KCuZrSe3 (Cmcm): theory against experiment

Band gap
- calculated, PBE: 0.26 eV
- calculated, HSE06: 1.01 eV
- calculated, DD-r²SCANH with spin-orbit coupling: 1.08 eV
- calculated, DD-RSH-CAM with spin-orbit coupling: 1.19 eV
- calculated, an optimally tuned hybrid with spin-orbit coupling: 1.25 eV
- calculated, TASK: 0.89 eV
- calculated, PBEsol: 0.15 eV
- calculated, r²SCAN+rVV10: 0.49 eV
- calculated, r2SCAN: 0.51 eV
- experiment: 0.9 eV (powder, diffuse reflectance)